| formula | space group | theory | heat of formation [eV per atom] | experiment |
|---|---|---|---|---|
| B11C58N11 | Pm, monoclinic | r2SCAN+rVV10 | -0.36 | - |
| CuSbCl | P-3m1, trigonal | r2SCAN+rVV10 | -0.39 | - |
| SnCs2S3 | C2/m, monoclinic | DFT-r2SCAN | -1.15 | - |
| MnO | Iba2 | r2SCAN+U | -1.91 | MnO (Fm-3m): formation enthalpy = -385.2 kJ/mol (powder, tabulated thermochemical value) |
| WRuNaO6 | F-43m, cubic | DFT-r2SCAN | -1.77 | - |
| Cr5O6 | Cmmm, orthorhombic | r2SCAN+U | -1.99 | - |
| AlLi7Si2 | R-3m, rhombohedral | DFT-PBE | -0.24 | - |
| TlCe3C | Pm-3m, cubic | DFT-r2SCAN | -0.43 | - |
| Ta3Ba2KO10 | Amm2, orthorhombic | DFT-r2SCAN | -3.15 | - |
| Mn2GeO4 | I-42m | r2SCAN+U | -1.96 | - |
| ZrEuSe3 | Pnma, orthorhombic | DFT-r2SCAN | -1.87 | - |
| Rb2NaInF6 | C2/c | DFT-r2SCAN | -2.92 | - |
| delta-niobium dihydride | - | DFT-r2SCAN | -0.27 | - |
| SnZrBa2O6 | Fm-3m, cubic | DFT-PBE | -2.75 | - |
| CaGaSnH | P3m1 | DFT-PBE | -0.37 | - |
| CrMoF6 | R-3 | DFT-PBE | -2.44 | - |
| Ni2NaKF6 | Pmn21, orthorhombic | DFT-r2SCAN | -2.58 | - |
| Na3B3O8H4 | Cc, monoclinic | r2SCAN+rVV10 | -2.02 | - |
| FeSc5Ge2 | I4/mcm, tetragonal | DFT-PBEsol | -0.60 | - |
| Zn3RbSb3 | Pm-3n, cubic | r2SCAN+rVV10 | -0.19 | - |
| RuP2O7 | P21, monoclinic | r2SCAN+rVV10 | -1.95 | - |
| AlTlI4 | Pmn21, orthorhombic | HSEsol | -0.76 | - |
| PbCsIO6 | P312, trigonal | r2SCAN+rVV10 | -0.90 | - |
| InAu2La2 | P4/mbm, tetragonal | DFT-PBE | -0.81 | - |